DFT results

PBE0@PBE predicts that Sr2InSbN4 (C2/m) has a computed min. direct gap of 2.179 eV.

PBE0@PBE gives antifluorite Mg2C (-3.6% strain along the [001] axis, no transverse cell relaxation) a computed min. direct gap of 3.044 eV.

HSE06@PBE predicts that orthorhombic ordered Mg0.5Zn0.5Se0.25Te0.75 (Fmm2, #42) (uniaxial strain ε = -0.5% along [100]) has a computed min. direct gap of 2.287 eV.

r2SCAN meta-GGA gives rhombohedral ordered In0.4Ga0.4Al0.2P (R3m, #160) (-1.2% (0001) biaxial strain) a computed min. direct gap of 1.266 eV.

In the lab, GaP0.5As0.5 (alloy, F-43m) shows a smallest direct gap of 2.04 eV (polycrystal, 1e+17 carriers per cm³, 300 K, electroreflectance). HSE06 hybrid DFT gives CuPt-ordered GaP0.5As0.5 (uniaxial strain ε = +2.4% along [0001]) a computed min. direct gap of 1.422 eV.

r2SCAN meta-GGA gives Cd2SSe (R-3m) a computed min. direct gap of 0.332 eV.

HSE06@PBE gives orthorhombic ordered Mg0.6Zn0.4S (Immm, #71) (uniaxial strain ε = -2% along [010]) a computed min. direct gap of 2.239 eV.

PW91 gives rhombohedral PbBi2ZrO6 (R3, #146) a computed min. direct gap of 2.322 eV.

DFT (PBEsol) gives YInGa2N4 (P2/m) (on the lattice of YInAl2N4) a computed min. direct gap of 0.818 eV.

When unstrained Ga2O3 (α (corundum), R-3c) is measured, the smallest direct gap is 5.3 eV. GW (G0W0 from PBE) predicts that alpha-Ga2O3 (R-3c) (+2.4% biaxial strain in the (0001) plane) has a computed min. direct gap of 4.173 eV.

GLLB-SC predicts that cubic ordered Ba0.5Sr0.5Zr0.5Ti0.5O3 (F-43m, #216) (-1% (001) biaxial strain) has a computed min. direct gap of 4.769 eV.

GW (G0W0 from PBE) predicts that Ga3PAsSb (Cm) has a computed min. direct gap of 0.852 eV.

DFT-LDA gives a sheet of WSeTe a computed min. direct gap of 1.542 eV.

r2SCAN+rVV10 predicts that trigonal ordered W0.5Mo0.5S1.5Se0.5 (P3m1, #156) has a computed min. direct gap of 1.252 eV.

HSEsol gives rhombohedral Cd2TiSnO6 (R3, #146) (+1.6% (0001) biaxial strain) a computed min. direct gap of 3.687 eV.

As measured, unstrained PbO (P4/nmm) has a smallest direct gap of 2.84 eV (300 K, optical absorption). HSE06@PBE predicts that α-PbO (P4/nmm, #129) (-1.5% biaxial (001) strain at constant perpendicular cell length) has a computed min. direct gap of 3.334 eV.